Computed values

[PBEsol] SnGe9Si2 in P3m1, trigonal: calculated energy gap = 0.00 eV
[GW (G0W0 from PBEsol)] zinc-blende AlP in F-43m, cubic, on the lattice of GaP: calculated energy gap = 2.29 eV [expt.: unstrained AlP (F-43m): band gap 2.45 eV (300 K, indirect absorption edge)]
[r2SCAN+D3(BJ)-ATM+SOC] rubidium lanthanum sulfide (RbLaS2) in R-3m, rhombohedral, +1.2% biaxial strain in the (10-10) plane: calculated energy gap = 2.96 eV [expt.: RbLaS2 (R-3m): band gap 3.84 eV (doped, band edge in photoluminescence excitation)]
[r²SCAN] Sc2GaN3 in I4/mmm: calculated energy gap = 0.82 eV
[HSE06@PBE] Ga2AlN3 in P3m1, +1.5% biaxial strain in the (0001) plane: calculated energy gap = 3.48 eV [expt.: Ga2AlN3 (alloy, P63mc): band gap 4.09 eV (film, photoluminescence peak)]
[HSE06@PBE] Sn3GeO4 in P21: calculated energy gap = 2.22 eV
[B3LYP] ordered Si0.5Ge0.5 in Imm2, orthorhombic: calculated energy gap = 1.74 eV [expt.: Si0.5Ge0.5 (alloy, amorphous): optical gap 1.43 eV (film, hydrogenated a-Si,Ge:H, about 50 at.% Ge, magnetron sputtered, Tauc plot)]
[PBE+D3(BJ)] GaB3N2P2 in Imm2, orthorhombic, -0.8% biaxial strain in the (010) plane: calculated energy gap = 1.06 eV
[PBE] AgScTe2 in I-42d, at 1 GPa: calculated energy gap = 1.38 eV
[WC] MgGe2SnS5 in P3m1, trigonal: calculated energy gap = 0.15 eV
[r²SCAN] TiCoNiAl in P4mm: calculated energy gap = 0.00 eV
[PBEsol] Cd7S4Se3 in R3m, rhombohedral: calculated energy gap = 0.58 eV